First-principles data

r2SCAN+rVV10 predicts that AgCd2InS4 (space group Pmn21) has a bulk modulus of 62 GPa. r2SCAN meta-GGA predicts that gamma-C2S has an average volume per atom of 13.7 Å³/atom. Experimentally, Ca2SiO4 (Pnma) has a volume of 13.81 Å³/atom (diffraction).